Computed values

compound  space group  theory  volume [Å³/atom]  experimental value
YMg3Hf12C4N12  Im-3m  r2SCAN  11.8  -
Ti8N7  Fm-3m  r2SCAN  10.1  -
TaW4Si9P  I4mm  r2SCAN  13.6  -
(OF2)(PF5)  P-1  r²SCAN+rVV10  13.0  -
gallium oxide (Ga3O4)  P2/m  r2SCAN  12.5  -
CdSnSe3  C2221  r²SCAN+rVV10  29.6  -
orthorhombic lithium titanyl phosphate  -  r2SCAN  10.7  volume 10.67 Å³/atom (diffraction)
BeXeF2  C222_1  r²SCAN+rVV10  20.8  -
IrSbSe  Pmn21  r2SCAN  20.9  -
BeWO4 (beryllium tungstate)  I4_1/amd  r2SCAN  9.0  -
TlLa2Mo2O8(AsO4)  C2/c  r2SCAN  14.7  -
indium gallium selenide (InGaSe3)  Cc  r²SCAN+rVV10  27.0  -
calcium rhodium arsenide (CaRh2As2)  I4/mmm  revTPSS  17.6  -
MnGeO4  P2/c  r2SCAN  9.1  -
Po2Te  P-3m1  r2SCAN  37.4  -
Th2S3-type titanium(III) oxide  Pnma  r²SCAN+U  9.4  Ti2O3 (R-3c): volume 10.44 Å³/atom (diffraction)
Ba4In2Te2Se5  P4/mbm  r²SCAN+rVV10  32.3  -
WC-type tantalum arsenide  -  r²SCAN+rVV10  17.2  -
palladium copper hydride (Pd4Cu3H3)  I4mm  r²SCAN+rVV10  10.1  -
VO2F  Pmma  r²SCAN+U  14.6  -
spinel cadmium aluminate  Fd-3m  r2SCAN  10.5  -
lithium palladium scandium oxide (Li6PdSc2O7)  P-1  r²SCAN+rVV10  10.4  -
La2Bi2Ti3O12  Aea2  r²SCANh  12.8  -
tantalum platinum phosphide (Ta4PtP)  P4/mcc  r2SCAN  16.4  -